- RuSi₄P₄ [P1]: r2SCAN, Reuss's bound at 300 K B_R (300 K, r2SCAN) 124.9 GPa
- ScAuGe [P6₃mc]: r2SCAN, Reuss's bound at 300 K B_R (300 K, r2SCAN) 103.7 GPa
- hexagonal ScRuSi: r2SCAN, Reuss's bound at 300 K B_R (300 K, r2SCAN) 159.9 GPa
- boron subarsenide (B₆As): r2SCAN, Reuss's bound at 300 K B_R (300 K, r2SCAN) 183.5 GPa [experiment: bulk modulus 150 GPa (powder, 300 K, synchrotron X-ray diffraction in a diamond anvil cell)]